crystal  symmetry  case  functional  remark  result  experiment
Fe-Ga-Al-V compound Fe6Ga3Al2V  Immm, #71  -  PBEsol  -  bulk modulus B_0 210 GPa  -
V-Al-Ga compound V6AlGa  Pm-3, #200  at the lattice parameters of V6AlSn  HSE06  -  magnetic moment per atom 0.52 μ_B/atom  -
Li3RhO4 (lithium rhodium oxide)  Cmmm, #65  biaxial ε_∥ = -1%, (010) plane  r2SCAN+D3(BJ)  -  maximum local spin moment 0.916 Bohr magnetons; strain energy 1.121 meV/atom; average in-plane stress (tensile positive) -2.145 GPa  -
La4IrIn3  Pmm2  -  HSE12s  -  N(E) within ~0.2 eV of E_F 0.771 states/eV per atom  -
CaLuLiS3 (calcium lutetium lithium sulfide)  C2/m, #12  -  PET-MAD-S 1.6 (machine-learned potential)  -  bulk modulus B_0 62 GPa  -
Cu2Si2S3O3  Pmm2, #25  -  PBEsol+D3(BJ)  doubtful: it includes the strain energy of another functional's geometry  E_f -1.01 eV per atom  -
Cu2BrI  P42cm  -  LDA  -  E_f -0.28 eV per atom  -
AlBN2  Pm, #6  biaxial ε_∥ = +3.6%, (100) plane  r2SCAN+rVV10  -  longest B–neighbour distance in the first coordination sphere 1.364 Å  -
YScCu2  P4/mmm  -  r²SCAN  -  unit-cell edge length a 3.351 Å; length of lattice vector c 6.699 Å; crystal density 5.759 g/cm^3; avg. NN distance r_NN 2.842 Å  -
hcp iron  -  biaxial ε_∥ = -0.75%, (11-20) plane  PBEsol  -  cell volume per atom 9.7 A^3/atom  unstrained Fe (Im-3m): volume = 11.77 Å³/atom (300 K, diffraction)
Y3Au3Ag3Al2Ga  Imm2, #44  -  PET-OMat-S (machine-learned potential)  -  E_f -0.54 eV per atom  -
Mg3GaN (magnesium gallium nitride)  Pm-3m, #221  -  SevenNet-l3i5 (machine-learned potential)  -  aggregate compressional wave velocity V_P 6.710 km/s; aggregate shear-wave velocity V_S 3.711 km/s; Debye temperature Θ_D from the average sound velocity 492.1 K  -
MgHg2Zn2Se5 (magnesium mercury zinc selenide)  I-4m2, #119  -  HSEsol  -  cell volume per atom 25.3 A^3/atom  -
SnGe (tin germanide)  R-3m, #166  -  r²SCAN  -  unit-cell edge length a 4.336 Å; length of lattice vector c 21.48 Å; crystal density 5.451 g/cm^3; avg. NN distance r_NN 2.627 Å; d_min(Sn–first shell) 2.650 Å; longest Sn–neighbour distance in the first coordination sphere 2.753 Å  -
CsRbAlInO4  P2/m  -  PBEsol  -  static dielectric constant ε_0 46.3  -
MgPbF6 (magnesium lead fluoride)  R-3, #148  -  PBEsol  -  cell volume per atom 14.3 A^3/atom  volume = 13.88 Å³/atom (diffraction)